Within SevenNet-0 (machine-learned potential), BFO (BiFeO₃) (No. 161) (remark: not the ground state) is found to have an average volume per atom of 13 Å3/atom. As measured, BiFeO3 (R3c) has a volume of 12.46 Å³/atom (298 K, diffraction).

La1 Nb1 O8 Sc1 Ta1 (No. 82) (1/1 superlattice) was studied in revPBE (remark: doubtful: it includes the strain energy of another functional's geometry), where its ΔEf equals -2.9 eV atom⁻¹.

Within SCAN, C1 Hf1 N1 Ti1 (No. 123) (remark: doubtful: it includes the strain energy of another functional's geometry) is found to have a ΔEf of -1.5 eV atom⁻¹.

C3 N3 Nb5 Ta1 (No. 157) (1/1 superlattice) was studied in r2SCAN, where its calculated density equals 9.185 g/cm3, its average nearest-neighbour interatomic distance equals 2.206 Å, its lattice parameter a equals 5.246 Å, its c-axis lattice parameter equals 5.488 Å, its mean bond length at the N site for 6-fold coordination equals 2.243 Å and its mean bond length at the C site for 6-fold coordination equals 2.202 Å.